Compound & Symmetry & System & experiment & Theory & Remark & Calculated smallest direct gap [eV] \\
\hline
Ge$_{3}$N$_{4}$ & - & (0001)-oriented film, about 8 Å thick, with phosphorus in place of the outermost nitrogen & - & HSE06@PBE & - & 2.087 \\
moganite (SiO$_{2}$) & - & (001) facet, slab thickness = 3.4 Å & bulk SiO2 (P42/mnm): optical gap = 8.75 eV (single crystal, 290 K, optical absorption threshold) & HSE06@PBE & - & 6.735 \\
K$_{3}$Na$_{2}$Cl$_{5}$ & Immm & - & - & DFT-LDA & - & 4.780 \\
BAl$_{2}$P$_{2}$As(100) & Imm2 & slab thickness = 9.2 Å & - & PBE0@PBE & - & 2.496 \\
gamma-InSe & R3m & - & smallest direct gap = 1.35 eV (rhombohedral) & r2SCAN+rVV10 & - & 0.667 \\
KHgSb(11$\bar{2}$0) & P6$_{3}$/mmc & slab thickness = 7.2 Å & - & DFT (PBEsol) & - & 0.229 \\
wurtzite BeO(10$\bar{1}$0) & - & slab thickness = 11.7 Å & bulk BeO (wurtzite, P63mc): band gap = 10.6 eV & DFT (PBE) & - & 6.215 \\
Al$_{2}$GaP$_{2}$As & Imm2 & - & - & PBE0@PBE & - & 2.956 \\
ZrSnS4 & P2/m & sheet, 3 layers & - & optB88-vdW & doubtful: the gap is so narrow that the bands may be crossed or inverted & 0.793 \\
WSTe & P6$_{3}$mc & two-dimensional structure, number of layers: 2 & - & DFT-LDA & doubtful: the gap is so narrow that the bands may be crossed or inverted & 0.578 \\
InGaAl₂N₄ (0 1 0) surface & Cm & 8.1 Å film & - & HSE06@PBE & - & 2.617 \\
Pb$_{2}$O$_{3}$ & P2$_{1}$/c & - & - & DFT-LDA & - & 1.025 \\